DFT results

Compound, Space group, Case, Method, Computed bandgap energy [eV], experiment
WSe2, -, sheet, r2SCAN+rVV10, 0.00, -
tantalum oxide (Ta2O5), #59, -, HSE06@PBE, 4.02, Ta2O5 (orthorhombic): band gap 4.1 eV
CuGe2Zn3O6, P4mm, -, DFT-LDA, 0.00, -
Fe13Pt3, P4/mmm, -, AM05, 0.00, -
Y4P2Te3, #215, -, HSE06 hybrid DFT, 0.67, -
Ta3MoSe6, R3, -, DFT (PBEsol), 0.00, -
GaInN2, R-3m, -, GW (G0W0 from PBEsol), 1.19, "In0.5Ga0.5N (alloy, wurtzite, P63mc): band gap 1.75 eV (film, 295 K, optical absorption)"
Ni4Pd intermetallic, #71, -, DFT (PBE), 0.00, -